Computed values

formula; space group; case; observed; functional; theoretical band gap [eV]
rhombohedral Ba2MgB6O12; R-3; under 3 GPa; Ba2MgB6O12 (R-3) at ambient pressure: optical gap = 6.97 eV (single crystal, UV transmission cut-off); HSE06@PBE; 7.21
monoclinic HfO2; P21/c; -; band gap = 5.7 eV (monoclinic); GW (G0W0 from PBE); 5.60
Al2PAs; P-4m2; -; -; HSE06 hybrid DFT; 1.92
trigonal In2GaPAs2; P3m1; -; -; HSE06+D3(BJ); 0.27
SrPbTi2O6; P4/mmm; -; Pb0.5Sr0.5TiO3 (alloy): optical gap = 3.55 eV (film); GW (G0W0 from PBE); 3.10
orthorhombic TlNbO4; Cmmm; -; -; DFT (PBEsol); 1.36
monoclinic Ga3AlP4; Cm; biaxial ε∥ = +1%, (010) plane; -; PBEsol+D3(BJ); 1.42
Co6AsP; C2; -1.5% biaxial strain in the (010) plane; -; DFT (PBEsol); 0.00
monoclinic TaVMoSi6; P2; under 3 GPa; -; PW91; 0.00
hexagonal aluminum antimonide (AlSb); P6_3/mmc; under 0.5 GPa; AlSb (cubic, F-43m) at ambient pressure: band gap = 1.62 eV (298 K); BLYP+SOC; 0.00
SrIn2As2; P63/mmc; -; -; SCAN; 0.00
rock-salt AgCl; Fm-3m; at 2 GPa; AgCl (Fm-3m) at ambient pressure: band gap = 3.25 eV (0 K, indirect); GW (G0W0 from PBE); 2.16
monoclinic BiSbSeTe2; Pm; -; -; HSE06@PBE; 0.16
monoclinic HfSi2N4; P2_1/m; keeping the GeSi2N4 lattice; -; HSE06@PBE; 3.69
hexagonal tungsten disilicide; P6_222; -; WSi2 (hexagonal, P6222): band gap = 0.4 eV (film, resistivity vs temperature); HSE06 hybrid DFT; 0.46
CaMg3H8; Immm; at 6 GPa; -; PBE+D3(BJ); 2.46
orthorhombic PbSnO2; Cmc2_1; -; -; HSE06 hybrid DFT; 2.16
β-copper mercury iodide; I-42m; -; Cu2HgI4 (I-42m): band gap = 1.96 eV (film, optical measurement); DFT-LDA; 0.74
orthorhombic TaNb2WC4; Pmm2; biaxial ε∥ = +4.5%, (001) plane; -; DFT (PBE); 0.00
tetragonal Sr2Co2O5; P4/mmm; ferromagnetically ordered; -; r2SCAN meta-GGA; 0.00
tetragonal CoAgAl2; P4/mmm; biaxial ε∥ = -1%, (001) plane; -; DFT (PBE); 0.00
zinc-blende CdSe; F-43m; +1% uniaxial strain along [110], other dimensions held; unstrained CdSe (zincblende, F-43m): band gap = 1.67 eV; DFT (PBE); 0.43
trigonal hafnium ditelluride (HfTe2); P-3m1; -; -; LDA+SOC; 0.00
rhombohedral Ga4Al3PAs6; R3m; -; -; PBE+D4; 0.76